{"compound": "WSnO₅", "space_group": "Pm", "system": "(001) plane strained biaxially by -1.5%", "method": "PBEsol", "remark": "doubtful", "harmonic mean of the directional hole effective masses [m0]": 2.056, "strain energy Es [meV per atom]": 6.258}
{"compound": "GaAlNBi", "space_group": "Pmm2", "method": "PBE", "volumetric mass density [g/cm^3]": 6.587, "average nearest-neighbour interatomic distance [Å]": 2.187, "unit-cell parameter a [Å]": 3.312, "b lattice parameter [Å]": 3.933, "cell parameter along the c axis [Å]": 6.187, "mean distance between the nitrogen site and the 4 closest atoms [Å]": 2.000}
{"compound": "Bi3InGa2N6", "space_group": "P3m1", "method": "PBEsol", "ΔEf [eV atom⁻¹]": 0.30}
{"compound": "Mn₆SbCoO₁₂", "space_group": "P1", "method": "PBE+U", "V/N [Å³/atom]": 10.8}
{"compound": "TiFe₂PbO₆", "space_group": "R3", "method": "SevenNet-l3i5 (machine-learned potential)", "remark": "without LO-TO splitting", "highest optical phonon frequency at Γ [1/cm]": 630}
{"compound": "fluorite-type SnO₂", "method": "MACE-MPA-0 (machine-learned potential)", "bulk modulus K [GPa]": 224, "experiment": "SnO2 (P42/mnm): bulk modulus 212.3 GPa (adiabatic)"}
{"compound": "Al₃Cu", "space_group": "Pm3̄m", "method": "PBEsol", "ΔEf [eV atom⁻¹]": -0.05}
{"compound": "Al", "system": "P = 1.5 GPa", "method": "PBE+D3", "density of states within about 0.2 eV of the Fermi energy [states/eV per atom]": 0.364, "mean carrier speed at the Fermi energy [10⁵ m/s]": 15.02}
{"compound": "monoclinic HfO2", "space_group": "P21/c", "system": "+1.5% biaxial strain in the (001) plane", "method": "PBEsol", "remark": "doubtful", "harmonic mean of the directional hole effective masses [m0]": 2.451, "strain energy Es [meV per atom]": 6.486}
{"compound": "TiSiC2", "space_group": "Cm", "system": "at 3 GPa", "method": "PBE", "first-shell Ti bond distance (max.) [Å]": 2.069, "volume change [%]": -1.607}
{"compound": "Mg₃Ca₃N₄", "space_group": "P2/m", "method": "PBE", "bulk modulus K [GPa]": 76}
{"compound": "ZrHfSn₂O₆", "space_group": "P4/mmm", "method": "PBEsol", "minimum optical phonon frequency ω_min at the Γ point (imaginary modes negative) [1/cm]": -180.7}
{"compound": "Ga₂SeS", "space_group": "P6̄m2", "system": "under uniaxial strain of -2.4% in the [112̄0] direction", "method": "HSE06@PBE", "calculated minimum direct band gap [eV]": 1.999}
{"compound": "Zr₃N", "space_group": "R3̄c", "method": "PBEsol", "unit-cell parameter a [Å]": 5.611, "cell parameter along the c axis [Å]": 15.55, "volumetric mass density [g/cm^3]": 6.760, "average nearest-neighbour interatomic distance [Å]": 2.244, "shortest N–neighbor distance in the first coordination shell [Å]": 2.244, "first-shell N bond distance (max.) [Å]": 2.244}
{"compound": "AlSc₄Y₂N₇", "space_group": "R3m", "method": "PET-OMat-S (machine-learned potential)", "remark": "without LO-TO splitting", "highest optical phonon frequency at Γ [1/cm]": 632}
{"compound": "AlIn₃N₄", "space_group": "Pm", "system": "(001) plane strained biaxially by -3%", "method": "PET-OMAD-S (machine-learned potential)", "V/N [Å³/atom]": 13.6}
{"compound": "δ-MgB₂H₈", "system": "+1% equibiaxial strain in (100), other strain components zero", "method": "LDA", "harmonic mean of the directional hole effective masses [m0]": 1.785}
{"compound": "Ga₂YN₃", "space_group": "P3̄m1", "method": "PBE", "ΔEf [eV atom⁻¹]": -0.43}
{"compound": "PbGe", "space_group": "F4̄3m", "system": "keeping the SnGe lattice", "method": "PBE", "bulk modulus K [GPa]": 58}
{"compound": "1T-SnSe₂", "space_group": "P3̄m1", "system": "under uniaxial strain of +1% in the [11̄00] direction", "method": "PBE+D3(BJ)", "V/N [Å³/atom]": 25.6, "experiment": "unstrained SnSe2 (P-3m1): volume 25.64 Å³/atom (diffraction)"}
{"compound": "PbGeO₂", "space_group": "Cm", "system": "P = 2 GPa", "method": "rev-vdW-DF2", "unit-cell parameter a [Å]": 4.903, "b lattice parameter [Å]": 4.797, "cell parameter along the c axis [Å]": 11.20, "volumetric mass density [g/cm^3]": 7.870, "average nearest-neighbour interatomic distance [Å]": 2.005}
{"compound": "lonsdaleite (C)", "space_group": "P6₃/mmc", "method": "HSEsol", "calculated VBM–CBM gap [eV]": 4.30, "experiment": "C (diamond II, Fd-3m): band gap 5.47 eV"}
{"compound": "Sn3HfO8", "space_group": "Pmmm", "method": "BLYP", "average electron effective mass [m0]": 0.25}
{"compound": "Ge₃Sb₄", "space_group": "P31c", "method": "SevenNet-l3i5 (machine-learned potential)", "elastic constant C44 [GPa]": 6.43}